First-principles data

Within DFT (PBEsol), In5PAs2Sb2 (#160) is found to have a K0 of 51 GPa. CsCl-type LaIn (Pm-3m) was studied in DFT (PBEsol), where its K0 equals 54 GPa. Within PET-OMat-S (machine-learned potential), CaPd3Au2 (#191) is found to have a K0 of 106 GPa. HfMoN2 (Pmma) was studied in PET-OMAD-S (machine-learned potential), where its K0 equals 286 GPa. Within DFT (PBEsol), Zn2GeSiAs4 (#82) is found to have a K0 of 72 GPa. NiW3B4 (#8) was studied in PET-OMat-S (machine-learned potential), where its K0 equals 314 GPa. SrMoF6 (R-3) was studied in PET-OMat-S (machine-learned potential), where its K0 equals 47 GPa. Cs2SnHgCl6 (#148) was studied in r2SCAN meta-GGA, where its K0 equals 30 GPa. Ca2ZnAuN (#123) was studied in DFT (PBEsol), where its K0 equals 72 GPa. CuZn2Al (#25) was studied in PET-OMAD-S (machine-learned potential), where its K0 equals 96 GPa. Within DFT (PBEsol), Sr3Ca3Co2CuAl3 (#8) is found to have a K0 of 27 GPa. Within SevenNet-l3i5 (machine-learned potential), Mg2LaZn2 (I4/mmm) is found to have a K0 of 47 GPa. Tl2PdClBr3 (Amm2) was studied in DFT (PBEsol), where its K0 equals 16 GPa. HfSnGe2O8 (#82) was studied in PET-MAD-S 1.6 (machine-learned potential), where its K0 equals 218 GPa. Ti3S3Se2Te (#146) was studied in rVV10, where its K0 equals 36 GPa. SnPb3SSe3 (R3m) was studied in PET-OMat-S (machine-learned potential), where its K0 equals 47 GPa. Sn3SSeTe (#156) was studied in PET-OMat-S (machine-learned potential), where its K0 equals 32 GPa. Sc2HfRu2 (P-3m1) was studied in HSE06 hybrid DFT, where its K0 equals 122 GPa. Within DFT (PBEsol), YLuNb2O8 (#5) is found to have a K0 of 159 GPa. Within vdW-DF-cx, InHgF3 (#221) is found to have a K0 of 77 GPa. Within MACE-MPA-0 (machine-learned potential), Cu3Ir4Ga2 (#164) is found to have a K0 of 220 GPa. Within r2SCAN meta-GGA, α-Ti is found to have a K0 of 117 GPa. When it is measured, the bulk modulus is 108 GPa (polycrystal, 293 K). Within DFT (PBEsol), MoP2 (#12) is found to have a K0 of 195 GPa. As measured, MoP2 (Cmc21) has a bulk modulus of 238 GPa (equation-of-state fit to compression data). Within DFT (PBEsol), InGa2AlSb4 (#156) is found to have a K0 of 48 GPa.